1. KAu2AsO4 (#23): DFT-PBEsol cell volume per atom 17.0 Å³/atom
2. Sr2Bi2S7 (#74): MACE-MPA-0 (machine-learned potential) cell volume per atom 26.8 Å³/atom
3. HgGe2SnS4 (Cmmm): DFT-PBEsol cell volume per atom 20.6 Å³/atom
4. MgCdSc3Ag (#139), -2% (110) biaxial strain: DFT-r2SCAN cell volume per atom 21.1 Å³/atom
5. Au2CuPbTe4 (#121): DFT-r2SCAN cell volume per atom 31.1 Å³/atom
6. Fe5Ni3 (#65): MACE-MPA-0 (machine-learned potential) cell volume per atom 11.5 Å³/atom
7. Zn2CdMg4STe6 (#8): DFT-r2SCAN cell volume per atom 30.7 Å³/atom
8. HgInTeI (P3m1), +1.6% biaxial strain in the (0001) plane: r2SCAN+D3(BJ) cell volume per atom 37.4 Å³/atom
9. CClN (#107): DFT (LDA) cell volume per atom 21.0 Å³/atom; vs measured: CClN (Pmmn): volume = 21.63 Å³/atom (diffraction)
10. Au2In2Sb (#156): PET-OMAD-S (machine-learned potential) cell volume per atom 23.7 Å³/atom
11. Mn2Fe5Ni3 (#10): MEAM (force field) cell volume per atom 11.7 Å³/atom
12. ordered Hf0.5Zr0.5Fe2 (#164): MACE-MPA-0 (machine-learned potential) cell volume per atom 14.5 Å³/atom
13. Ca2Nb2SnGe (Cmcm), +0.5% uniaxial strain along [010]: DFT-r2SCAN cell volume per atom 23.6 Å³/atom
14. BaAg2IrF8 (#10): SevenNet-0 (machine-learned potential) cell volume per atom 17.0 Å³/atom
15. CsCr5Te8 (#12), 0.5 GPa: DFT-r2SCAN cell volume per atom 27.8 Å³/atom
16. Ru7Al (#225): DFT-PBEsol cell volume per atom 13.4 Å³/atom
17. Sr2FeCrSe6 (#225): DFT-r2SCAN cell volume per atom 24.4 Å³/atom
18. LaPtPO (#129): SevenNet-0 (machine-learned potential) (remark: doubtful: it relaxed to a cell whose proportions differ from the given one's by over 8%) cell volume per atom 18.4 Å³/atom
19. BaFe2SnO6 (#123): DFT-r2SCAN cell volume per atom 11.7 Å³/atom
20. Mo3Rh4Co (#35): MACE-MPA-0 (machine-learned potential) cell volume per atom 14.4 Å³/atom
21. Y2Ni3ZnGe4 (#115): DFT-r2SCAN cell volume per atom 16.2 Å³/atom
22. tungsten diselenide (#166): GFN1-xTB (tight binding) cell volume per atom 18.0 Å³/atom; vs measured: WSe2 (P63/mmc): volume = 20.15 Å³/atom (diffraction)
23. Ta2Co2Al (#127), +3% (001) biaxial strain: PET-OMat-S (machine-learned potential) cell volume per atom 15.0 Å³/atom
24. RbTl3I4 (#65): SevenNet-0 (machine-learned potential) cell volume per atom 46.9 Å³/atom
25. ordered PbHgS1.5Te0.5 (#38): SG4 cell volume per atom 29.9 Å³/atom
26. K2N2Cl (#12), +2.25% axial strain in the [100] direction: DFT-PBEsol cell volume per atom 23.2 Å³/atom
27. Rh3Sn4 (#166): DFT-r2SCAN cell volume per atom 18.9 Å³/atom
28. ordered Sc2In0.5Al0.25Ga0.25 (#44), +4.5% (100) biaxial strain: PET-OMat-S (machine-learned potential) cell volume per atom 23.3 Å³/atom
29. ordered PbMo0.5W0.5O4 (#82): DFT-PBEsol cell volume per atom 14.8 Å³/atom
30. C3H12AlN (#160): r2SCAN+D3(BJ) cell volume per atom 9.0 Å³/atom
31. Sc3Se2S2 (#12): DFT-r2SCAN cell volume per atom 22.3 Å³/atom
32. V11Mo (#71), +0.75% axial strain in the [010] direction: DFT-r2SCAN cell volume per atom 13.5 Å³/atom